Simulation summary

PdAsSe, (110) surface slab, about 9 Å thick, with tellurium in place of the outermost selenium by hybrid DFT (HSE06) → calculated bandgap energy 0.00 eV
Ga3ScAl2N6 (space group P31m, trigonal), (10-10) surface, film thickness 9.8 Å by DFT (PBE) → calculated bandgap energy 2.18 eV
In2SeS (space group Cm) by PBE+D3 → calculated bandgap energy 0.53 eV
rutile-type silicon(IV) oxide by HSE06@PBE → calculated bandgap energy 7.17 eV [measured: optical gap = 8.75 eV (single crystal, 290 K, optical absorption threshold)]
BTaO4 (space group I41/amd) by optB86b-vdW → calculated bandgap energy 3.59 eV
WS3 (space group P4/ncc), sheet, 3 layers by hybrid DFT (HSE06) → calculated bandgap energy 1.58 eV
scheelite-type zirconium orthogermanate, (001) surface, film thickness 13.2 Å by HSE06@PBE → calculated bandgap energy 5.91 eV
boron nitride (space group P-6m2, hexagonal) by DFT (PBE) → calculated bandgap energy 4.33 eV [measured: optical gap = 6.04 eV (deep-UV cryogenic micro-photoluminescence of the exciton)]
ordered ZnS0.5Se0.5 (space group R3m, rhombohedral), (11-20) surface, film thickness 5.8 Å by PBE0@PBE → calculated bandgap energy 3.87 eV
high-temperature clinoenstatite (MgSiO3) (space group C2/c) by DFT (PBEsol) → calculated bandgap energy 4.57 eV [measured: MgSiO3 (enstatite, Pbca): band gap = 8.8 eV (300 K, normal-incidence specular reflectance)]
ordered Mg0.5Zn0.5S0.5Se0.5 (space group P3m1, trigonal), (11-20) surface, film thickness 10.1 Å by revPBE+D3(BJ) → calculated bandgap energy 2.56 eV
trimagnesium diphosphide (space group P-3m1, trigonal), (11-20) surface, film thickness 10.3 Å by DFT (PBEsol) → calculated bandgap energy 0.82 eV [measured: bulk Mg3P2 (Ia-3): band gap = 1.6 eV (approximate value)]
ordered NbAs1.5P0.5 (space group Cm, monoclinic), (010) surface, film thickness 6.7 Å by r2SCAN+D3(BJ) → calculated bandgap energy 0.00 eV
ordered Sn0.75Ge0.25O, two-dimensional structure by DFT (PBEsol) → calculated bandgap energy 2.28 eV
wurtzite gallium monoarsenide, (11-20) surface, film thickness 6.0 Å by DFT (PBEsol) → calculated bandgap energy 0.82 eV [measured: GaAs (phase not stated): band gap = 1.42 eV (approximate, undoped)]
Mg4PBr5 (space group P-62m), (10-10) surface, 6.8 Å film by revPBE+D3(BJ) → calculated bandgap energy 2.75 eV